Computed values

At the PET-OMat-S (machine-learned potential) level, La$_3$Ir$_2$ (R-3, No. 148) shows a formation energy of -0.7 eV per atom.
According to WC, GeSi$_3$O$_8$ (P312, No. 149) (remark: doubtful: it includes the strain energy of another functional's geometry) has an energy relative to the P3 order of 0.301 meV/atom.
According to PBE+D3, MgZnO2 (P4/mmm) (-3% uniaxial strain along [100]) has a volume of 10 Å³ per atom.
At the GGA-PBEsol level, 2H-CuGaO2 (P63/mmc) (+1% biaxial strain in the (0001) plane) (remark: without LO-TO splitting) shows a highest zone-center phonon frequency of 744 cm⁻¹. In experiments on unstrained CuGaO2 (rhombohedral delafossite, R-3m), the highest zone-centre phonon is 729 cm⁻¹ (Raman spectroscopy).